Calculated properties

WTi$_{3}$HfC$_{5}$ (R3m) | r2SCAN | volume: 10.7 Å³/atom
Ba2SrCoSe6 (Fm-3m) | PET-OMat-S (machine-learned potential) | lowest optical phonon at the zone centre (negative if imaginary): -40.34 cm⁻¹
MoTa$_{4}$Nb (C2/m), on the lattice of NbW4Mo | MACE-MPA-0 (machine-learned potential) | bulk modulus: 363 GPa
InKSe (P2$_{1}$/m), on the lattice of KInPo | r2SCAN | calculated band gap: 0.00 eV
Ga$_{2}$IrSc$_{5}$ (I4/mmm) | MACE-MPA-0 (machine-learned potential) | volume: 19.3 Å³/atom
Ti$_{8}$AsP$_{3}$Sb$_{4}$ (I4/mmm) | SCAN+rVV10 (remark: doubtful: it includes the strain energy of another functional's geometry) | formation energy: -0.62 eV/atom
Pb3Se2Te (P2/m) | PBEsol | volume: 30.1 Å³/atom
WP (I41/amd) | BEEF-vdW | calculated band gap: 0.00 eV [expt.: WP (Pnma): band gap = 0 eV (a metal, no gap)]